First-principles data

Ni3GeTe2, sheet, two layers, parallel, Te over Te
functional: r2SCAN+rVV10
work function: 4.4 eV

RbKH$_2$S$_2$O$_6$ in P-1, no. 2, 2 + 2 superlattice
functional: revTPSS
remark: doubtful: it includes the strain energy of another functional's geometry
energy of formation: -1.3 eV per atom

La$_2$NiPtCu$_4$ in Pm, no. 6, 1 + 1 superlattice
functional: DFT-PBEsol
volume: 18 Å³ per atom

GaTeSiAs, sheet, two layers, parallel, Te over Te
functional: r2SCAN+D3(BJ)
remark: doubtful
ionization potential: 5.5 eV

ZrTiNi$_4$ in Cmmm, no. 65
functional: EAM (force field)
remark: doubtful: it relaxed to a cell whose proportions differ from the given one's by over 8%
bulk modulus: 138 GPa

Zr$_2$SnPt in Amm2, no. 38, 3 + 3 superlattice
functional: HSE12s
remark: doubtful: the k-mesh, or the interpolation on it, may be too coarse
density of states within about 0.4 eV of the Fermi level: 0.498 states/eV per atom

Co$_2$Zn$_2$SnGe in Amm2, no. 38, 1 + 1 superlattice
functional: DFT (r2SCAN)
mean distance from Ge to its 6 nearest neighbours: 2.517 Å

ScSF in P4/nmm, no. 129
functional: hybrid DFT (HSE06)
computed band gap: 1.6 eV

SnPbTe$_2$ in P4/nmm, no. 129, 4 + 4 superlattice
functional: DFT (r2SCAN)
volume: 34 Å³ per atom

LaCmBr$_6$ in P-6, no. 174
functional: DFT-PBEsol
energy of formation: -2.1 eV per atom

Hf$_3$Zr$_3$GeBi$_2$ in P-6, no. 174, 1 + 1 superlattice
functional: DFT-PBEsol
volume: 22 Å³ per atom

La$_2$Lu$_2$Si$_2$O in I4/mmm, no. 139
functional: hybrid DFT (HSE06)
volume: 23 Å³ per atom

LiNaTaNbSe$_6$ in Cm, no. 8, 1 + 1 superlattice
functional: PET-OMat-S (machine-learned potential)
volume: 36 Å³ per atom

Cu$_3$AsSe$_2$S$_2$ in Cmm2, no. 35, 1 + 1 superlattice
functional: DFT (r2SCAN)
mean distance from Se to its 4 nearest neighbours: 2.407 Å

zeta-Ta$_4$C$_3$ in R-3m, no. 166
functional: DFT (r2SCAN)
density of states within about 0.4 eV of the Fermi level: 0.242 states/eV per atom

BaSrAu$_2$As$_2$ in P-3m1, no. 164, 1 + 1 superlattice
functional: AM05
volume: 25 Å³ per atom

Tl$_2$Al$_2$P$_2$SbAs in Pmm2, no. 25, 1 + 1 superlattice
functional: HSEsol
computed band gap: 0.6 eV

LiTlBr$_4$ in C2/m, no. 12
functional: vdW-DF3-opt1
energy of formation: -1.1 eV per atom

NbVC$_2$ in Pmmn, no. 59, 2 + 2 superlattice
functional: SevenNet-l3i5 (machine-learned potential)
bulk modulus: 301 GPa

HfFeZn2Ag2 in Imm2, 1 + 1 superlattice
functional: MGGAC
density of states within about 0.4 eV of the Fermi level: 0.455 states/eV per atom
spin polarisation near the Fermi level: -59.93 %
largest spin moment on one atom: 2.895 μB

MoPt2-type VPt2 in Immm
functional: DFT (LDA)
volume: 14 Å³ per atom
observed: volume 14.39 Å³/atom (diffraction)

TaVCo2Ni2Si6 in Pm, 2 + 2 superlattice
functional: SevenNet-l3i5 (machine-learned potential)
volume: 14 Å³ per atom

RbInAsH in P6$_3$mc, no. 186
functional: DFT-PBEsol
volume: 26 Å³ per atom

MnCo$_3$ in P4/mmm, no. 123
functional: DFT (r2SCAN)
density of states within about 0.4 eV of the Fermi level: 0.739 states/eV per atom
spin polarisation near the Fermi level: -62.20 %
largest spin moment on one atom: 3.303 μB
observed: Co0.75Mn0.25 (alloy, Fm-3m): ordered moment 0.6 μB (for Co, average moment)

CaLaCu2Si2Ge2 in Cm, 2 + 2 superlattice
functional: hybrid DFT (HSE06)
density of states within about 0.4 eV of the Fermi level: 0.238 states/eV per atom

SrAuSnPb in Amm2, no. 38, 1 + 1 superlattice
functional: DFT-PBEsol
density of states within about 0.4 eV of the Fermi level: 0.383 states/eV per atom

Sc$_3$BiSbTe in P2/m, no. 10, 1 + 1 superlattice
functional: hybrid DFT (HSE06)
computed band gap: 0.0 eV

IrCo$_4$ in I4/m, no. 87
functional: MS-B86bl
density of states within about 0.4 eV of the Fermi level: 0.968 states/eV per atom
spin polarisation near the Fermi level: -31.78 %
largest spin moment on one atom: 1.835 μB

YbPdSb in F-43m, no. 216
functional: WC
density of states within about 0.4 eV of the Fermi level: 5.361 states/eV per atom

BSe, sheet, two layers, turned 180°, Se over Se
functional: HSE06+D3
ionization potential: 6.1 eV

Zr$_3$Ti$_3$CN$_2$ in P31m, no. 157, 1 + 1 superlattice
functional: DFT-PBEsol
density: 5.897 g/cm³
mean distance to the nearest neighbour: 2.148 Å
lattice constant a: 5.427 Å
lattice constant c: 5.049 Å
mean distance from Zr to its 3 nearest neighbours: 2.254 Å
mean distance from Ti to its 3 nearest neighbours: 2.101 Å

Ca$_2$Al$_2$Ga$_2$SnGe in Cmm2, no. 35, 2 + 2 superlattice
functional: vdW-DF2
volume: 24 Å³ per atom